{"compound": "Sr2TiRuO6", "space_group": "Fm-3m", "method": "DFT (r2SCAN)", "ρ [g/cm³]": 5.812, "average nearest-neighbor distance [Å]": 2.113, "cell parameter a [Å]": 7.831, "Ti–neighbour distance averaged over the 6 closest atoms [Å]": 1.947, "Ru–neighbour distance averaged over the 6 closest atoms [Å]": 1.969}
{"compound": "CaYRh2", "space_group": "Fm-3m", "method": "hybrid DFT (HSE06)", "V/N [Å³/atom]": 19.6}
{"compound": "Mn2CrSn", "space_group": "F-43m", "method": "hybrid DFT (HSE06)", "total magnetic moment per atom [μB per atom]": 3.28}
{"compound": "ZrSe2I2", "space_group": "C2/m", "method": "rVV10", "remark": "without LO-TO splitting", "maximum zone-center phonon frequency (no LO-TO splitting) [1/cm]": 292}
{"compound": "AlB2N3", "space_group": "I-4m2", "system": "+0.75% biaxial strain in the (110) plane", "method": "DFT-PBEsol", "strain energy Es [meV atom⁻¹]": 1.416, "mean in-plane stress σ∥ (positive = tensile) [GPa]": 4.232}
{"compound": "Lu2TaNbO8", "space_group": "I-4", "method": "DFT (r2SCAN)", "average high-frequency dielectric constant": 4.480, "orientationally averaged refractive index in the long-wavelength limit": 2.117, "birefringence Δn (ne − no)": -0.068}
{"compound": "ZnO", "space_group": "I4/m", "method": "DFT-PBEsol", "calculated Eg^dir [eV]": 1.083, "lab value": "ZnO (wurtzite, P63mc): band gap = 3.37 eV"}
{"compound": "AgCuO2", "space_group": "C2/m", "method": "AM05", "calculated bandgap energy [eV]": 0.00}
{"compound": "CaZr2Ir2", "space_group": "I4/mmm", "method": "DFT (r2SCAN)", "electronic DOS in a window of about ±0.2 eV centered on the Fermi energy [states/eV per atom]": 0.703}
{"compound": "W3Mo3SnGe", "space_group": "R3", "system": "on the lattice of Nb3Mo3SnGe", "method": "DFT (r2SCAN)", "bulk resistivity at room temperature [μΩ·cm]": 23.4}
{"compound": "Sb2Te3", "space_group": "Pnma", "method": "PET-OMat-S+D3(BJ) (machine-learned potential)", "V/N [Å³/atom]": 31.8, "lab value": "Sb2Te3 (R-3m): volume = 31.24 Å³/atom (diffraction)"}
{"compound": "ZrTiAu", "space_group": "I4mm", "method": "DFT (r2SCAN)", "E_form [eV atom⁻¹]": -0.42}
{"compound": "BaSrAg2As2", "space_group": "P-3m1", "method": "DFT-PBEsol", "remark": "without LO-TO splitting", "maximum zone-center phonon frequency (no LO-TO splitting) [1/cm]": 175}
{"compound": "LaC", "space_group": "I4/mmm", "method": "DFT (r2SCAN)", "remark": "doubtful: the result may have an error that comes from the set-up or the analysis", "phonon-limited basal-plane resistivity at 300 K [μΩ·cm]": 109.9, "phonon-limited electrical resistivity ρc at 300 K [μΩ·cm]": 12.54, "λ": 0.616, "conduction-electron mean free path at 300 K [nm]": 5.637}
{"compound": "Zr3S2Se4", "space_group": "R3", "method": "HSE06+D3", "calculated bandgap energy [eV]": 1.23}
{"compound": "HgCdC4N4S4", "space_group": "I-4", "system": "on the lattice of HgZnC4N4S4", "method": "DFT (r2SCAN)", "calculated bandgap energy [eV]": 2.93, "lab value": "unstrained HgCdC4N4S4 (I-4): band gap = 3.27 eV"}
{"compound": "Sn2Ge3C5Si2", "space_group": "P1", "method": "DFT (r2SCAN)", "remark": "doubtful: the cell and its end members may not have kept one structure", "mixing enthalpy with respect to Cm SnGe4Si and Cm SnC4Si [meV atom⁻¹]": 104.6}
{"compound": "21R-SiC", "system": "+1.2% uniaxial strain along [1-100]", "method": "DFT (r2SCAN)", "lowest Γ-point phonon frequency excluding acoustic modes (imaginary reported as negative) [1/cm]": 128.4, "average high-frequency dielectric constant": 6.622, "orientationally averaged refractive index in the long-wavelength limit": 2.573, "lab value": "unstrained SiC (moissanite, P63mc): refractive index = 2.69 (single crystal); unstrained SiC (phase not stated): electronic permittivity = 6.7 (table mostly at 300 K)"}
{"compound": "P2SSe2", "space_group": "C2/m", "system": "on the lattice of As2SSe2", "method": "r2SCAN+D3(BJ)", "average nearest-neighbor distance [Å]": 2.249, "average distance from the P site to its first coordination shell [Å]": 2.505}
{"compound": "Cd5ZnSeS3Te2", "space_group": "Cm", "system": "-3% biaxial strain in the (010) plane, other dimensions held", "method": "PET-OMAD-S (machine-learned potential)", "lowest Γ-point phonon frequency excluding acoustic modes (imaginary reported as negative) [1/cm]": 22.28}
{"compound": "Cd2Hg3SSeTe3", "space_group": "Cm", "method": "hybrid DFT (HSE06)", "calculated bandgap energy [eV]": 0.25}
{"compound": "WMoC2", "space_group": "Pmm2", "method": "MACE-MPA-0 (machine-learned potential)", "E_form [eV atom⁻¹]": -0.10}
{"compound": "La4SeS3Po2", "space_group": "Cm", "method": "DFT-PBEsol", "K0 [GPa]": 55}
{"compound": "Ga5PAsSb3", "space_group": "R3m", "system": "on the lattice of In5PAsSb3", "method": "PET-OMat-S (machine-learned potential)", "lowest Γ-point phonon frequency excluding acoustic modes (imaginary reported as negative) [1/cm]": 34.28}
{"compound": "BaSrSn2N4", "space_group": "I-4", "method": "PET-OMAD-S (machine-learned potential)", "V/N [Å³/atom]": 17.6}
{"compound": "CaYC4", "space_group": "Cmmm", "system": "+3% uniaxial strain along [001]", "method": "DFT-PBEsol", "remark": "without LO-TO splitting", "maximum zone-center phonon frequency (no LO-TO splitting) [1/cm]": 1777}
{"compound": "Ca2Hg2SiGe", "space_group": "P-6m2", "method": "DFT-PBEsol", "V/N [Å³/atom]": 23.1}
{"compound": "AlBNSb", "space_group": "Pmm2", "method": "DFT (r2SCAN)", "lowest Γ-point phonon frequency excluding acoustic modes (imaginary reported as negative) [1/cm]": 131.0}
{"compound": "Ba4P2ClBr", "space_group": "P2/m", "method": "PET-OMAD-S+D3(BJ) (machine-learned potential)", "K0 [GPa]": 32}
{"compound": "Mg2Zn2CdS5", "space_group": "Cm", "method": "DFT-PBEsol", "εs": 8.2}
{"compound": "Ba4Tl3InBi4", "space_group": "Cm", "method": "DFT (LDA)", "calculated bandgap energy [eV]": 0.63}
{"compound": "In2CdF4", "space_group": "I4/mmm", "method": "DFT (LDA)", "lowest Γ-point phonon frequency excluding acoustic modes (imaginary reported as negative) [1/cm]": 63.94}